{"compound": "MgAuAl₄ intermetallic", "space_group": "C2/m, No. 12", "method": "HISS+SOC", "calculated band gap [eV]": 0.0}
{"compound": "AlB2-type CrB₂", "system": "(112̄0) plane strained biaxially by +1.5%", "method": "PBEsol", "calculated band gap [eV]": 0.0, "experiment": "unstrained CrB2 (P6/mmm): band gap = 0 eV (a metal, no gap)"}
{"compound": "TiSnO (titanium tin oxide)", "space_group": "P3m1, No. 156", "method": "HSE06", "calculated band gap [eV]": 0.0}
{"compound": "LiBa₄CuC₂O₁₀", "space_group": "I4̄2m, No. 121", "system": "under uniaxial strain of +1.5% in the [100] direction", "method": "BLYP+D3", "calculated band gap [eV]": 1.1}
{"compound": "Rb₂MgZnSTe₂", "space_group": "Cm, No. 8", "system": "in the unit cell of K₂MgZnSTe₂", "method": "DSH+SOC", "calculated band gap [eV]": 3.8}
{"compound": "TiMnRhPb intermetallic", "space_group": "F4̄3m, No. 216", "method": "HISS", "remark": "doubtful", "calculated band gap [eV]": 0.6}
{"compound": "GaSi3C3N", "space_group": "Pm", "method": "HSE06", "calculated band gap [eV]": 3.6}
{"compound": "Co2NiIn3", "space_group": "P4/mmm", "method": "r2SCAN", "calculated band gap [eV]": 0.0}
{"compound": "MgZn₃S₃Se", "space_group": "Amm2, No. 38", "system": "(001) plane strained biaxially by -2%", "method": "r2SCAN", "calculated band gap [eV]": 2.5}
{"compound": "Sn2S3Se", "space_group": "Ima2", "system": "-3% biaxial strain in the (001) plane", "method": "r2SCAN", "calculated band gap [eV]": 0.8}
{"compound": "Y₂PdGa intermetallic", "space_group": "P4/mmm, No. 123", "method": "HSE06", "calculated band gap [eV]": 0.0}
{"compound": "AlVO₄ (aluminum vanadium oxide)", "space_group": "P2/c, No. 13", "method": "HSE06", "calculated band gap [eV]": 2.8}
{"compound": "LaTaNbPt₂ intermetallic", "space_group": "I4̄m2, No. 119", "method": "PBEsol", "calculated band gap [eV]": 0.0}
{"compound": "HfAgSn₂ intermetallic", "space_group": "P4/mmm, No. 123", "method": "LDA", "calculated band gap [eV]": 0.0}
{"compound": "InGa₃P₃As", "space_group": "Amm2, No. 38", "system": "under uniaxial strain of +1% in the [001] direction", "method": "SCAN", "calculated band gap [eV]": 1.1}
{"compound": "SrPdF₆ (strontium palladium fluoride)", "space_group": "Fm3̄m, No. 225", "method": "PBEsol+DMFT", "calculated band gap [eV]": 4.0}
{"compound": "Sr2BaIn", "space_group": "P4mm", "method": "MS1", "calculated band gap [eV]": 0.0}
{"compound": "Ga₅PAs₃Sb", "space_group": "R3m, No. 160", "method": "r2SCAN", "remark": "doubtful: the gap is so narrow that the bands may be crossed or inverted", "calculated band gap [eV]": 0.1}
{"compound": "ThCr2Si2-type BaRh2As2", "space_group": "I4/mmm", "method": "HISS", "calculated band gap [eV]": 0.0}
{"compound": "SrCa₂MgO₄ (strontium calcium magnesium oxide)", "space_group": "Cmmm, No. 65", "method": "r2SCAN", "calculated band gap [eV]": 4.0}
{"compound": "WAgNi₄ intermetallic", "space_group": "F4̄3m, No. 216", "method": "r2SCAN", "calculated band gap [eV]": 0.0}
{"compound": "HfSe2Cl2", "space_group": "P-1", "method": "HLE17", "calculated band gap [eV]": 1.7}
{"compound": "BaCaW2O8", "space_group": "I-4m2", "system": "on the lattice of BaSrW2O8", "method": "r2SCAN+rVV10", "calculated band gap [eV]": 4.9}
{"compound": "wurtzite ZnTe", "space_group": "P63mc", "system": "+4.5% uniaxial strain along [0001]", "method": "DD-RSH-CAM", "calculated band gap [eV]": 2.1, "experiment": "ZnTe (P63mc): band gap = 2.3 eV (nanostructure, micro-photoluminescence of single nanowires at room temperature)"}